When SnSe2O6 in P21/c (-1.2% biaxial strain in the (100) plane) is calculated with SevenNet-l3i5 (machine-learned potential), the cell volume per atom is 16 Å³/atom. We ran TM on Nb5Cu in P4/mmm, no. 123 and found that its cell volume per atom is 17 Å³/atom. When Sn5S2Se2Te in R3m is calculated with PET-MAD-S 1.6 (machine-learned potential), the cell volume per atom is 28 Å³/atom. When LuInS2 in R3m, no. 160 is calculated with r2SCAN+rVV10+SOC, the cell volume per atom is 24 Å³/atom. We ran DFT-r2SCAN on Cu3AsSe4 in I-42m and found that its cell volume per atom is 21 Å³/atom. When CsCl-type cobalt monosilicide is calculated with DFT-r2SCAN, the cell volume per atom is 11 Å³/atom. When ZrPd2Cu in I4/mmm is calculated with r2SCAN+SOC, the cell volume per atom is 15 Å³/atom. We ran DFT-r2SCAN on AuTe2S in Cm, no. 8 and found that its cell volume per atom is 27 Å³/atom. In the lab, InS (Pnnm) shows a volume of 23.29 Å³/atom (diffraction). We ran rev-vdW-DF2 on indium(II) sulfide (InS) in Fm-3m, no. 225 and found that its cell volume per atom is 23 Å³/atom. In experiments on ThO2 (Fm-3m) at ambient pressure, the volume is 14.57 Å³/atom (diffraction). When thorianite (thorium(IV) oxide) (at 3 GPa) is calculated with PET-MAD-S 1.6 (machine-learned potential), the cell volume per atom is 14 Å³/atom. When HfTi2 in P-6m2, no. 187 is calculated with DFT-PBEsol, the cell volume per atom is 18 Å³/atom. In the lab, BaSn2 (P-3m1) shows a volume of 34.65 Å³/atom (293 K, diffraction). We ran TM on BaSn2 in P63/mmc, no. 194 and found that its cell volume per atom is 35 Å³/atom. We ran optPBE-vdW on Ti3Zn2NiInAl2 in Amm2 and found that its cell volume per atom is 16 Å³/atom. We ran DFT-PBEsol on BaIrGe in P4/nmm (+3% biaxial strain in the (001) plane) and found that its cell volume per atom is 26 Å³/atom. We ran r2SCAN+D3(BJ) on NaScBi2O6 in R3, no. 146 (-3% biaxial strain in the (0001) plane) and found that its cell volume per atom is 13 Å³/atom. When K2AuCuSe2 in C2/m, no. 12 is calculated with PET-OMat-S+D3(BJ) (machine-learned potential), the cell volume per atom is 30 Å³/atom. We ran DFT (LDA) on FeAu7 in Fm-3m, no. 225 (remark: not the ground state) and found that its cell volume per atom is 16 Å³/atom. When YInF6 in Fm-3m is calculated with PET-MAD-S 1.6 (machine-learned potential), the cell volume per atom is 19 Å³/atom. Experimentally, Ni2Si (P63/mmc) has a volume of 10.22 Å³/atom (diffraction). When dinickel silicide (Ni2Si) in P-62m, no. 189 is calculated with r2SCAN+rVV10, the cell volume per atom is 11 Å³/atom. When ordered Cd0.5Zn0.5S in R3m, no. 160 is calculated with DFT-HSE06, the cell volume per atom is 23 Å³/atom. When BaMg2H6 in P4/mmm, no. 123 is calculated with DFT-r2SCAN, the cell volume per atom is 14 Å³/atom. When TiO2 (P42/mnm) is measured, the volume is 10.41 Å³/atom (diffraction). When titanium(IV) oxide (TiO2) in P3221, no. 154 is calculated with rigid-ion Morse (force field), the cell volume per atom is 19 Å³/atom. When YLi4Ag in F-43m, no. 216 is calculated with HISS, the cell volume per atom is 19 Å³/atom. In experiments on unstrained PdF4 (Fdd2), the volume is 12.57 Å³/atom (diffraction). We ran optB88-vdW on palladium(IV) fluoride (PdF4) in Fdd2, no. 43 (+2.4% biaxial strain in the (001) plane) and found that its cell volume per atom is 13 Å³/atom.